Calculated properties

When FeB-type manganese monoboride (+0.75% biaxial strain in the (010) plane) is calculated with SevenNet-0 (machine-learned potential), the strain-induced change in total energy is 0.837 meV atom⁻¹ and the half-trace of the in-plane stress tensor (compression negative) is 2.115 GPa.
When monoclinic Ag2CdGeSeTe3 [Cm, #8] (Cm order with 50% unlike pairs) is calculated with PBEsol, the average volume per atom is 29.7 Å3/atom.
When Nb6InGa [Pm-3] is calculated with HSE06 (remark: doubtful: the cell's symmetry or starting geometry may have kept it from a lower structure), the density of states within about 0.2 eV of the Fermi energy is 0.992 states/eV per atom.
When In3GeBi [P21/m] (on the lattice of In3SnBi) is calculated with HSE06 (remark: doubtful), the density of states within about 0.2 eV of the Fermi energy is 0.252 states/eV per atom.
We ran TM on HfTiNi2Si2 [R3m] (-1.5% biaxial strain in the (0001) plane, other dimensions held) and found that its me* is 0.72 m0.
We ran r2SCAN on tetragonal Cr5Se4 [I4/m, #87] (remark: doubtful: a missing or small moment may come from starting with too little spin, or none) and found that its average volume per atom is 16.1 Å3/atom.
When 3C-elemental silver (-0.75% biaxial strain in the (111) plane) is calculated with SCC-DFTB (tight binding), the average volume per atom is 19.1 Å3/atom. Measurements on unstrained Ag (Fm-3m) find a volume of 16.87 Å³/atom (diffraction).
When monoclinic elemental selenium [C2/c, #15] (at 4 GPa) is calculated with HSE06+D3(BJ), the theoretical energy gap is 1.04 eV. Experiment gives Se (hexagonal (grey, metallic), P3121) at ambient pressure a band gap of 1.79 eV (300 K).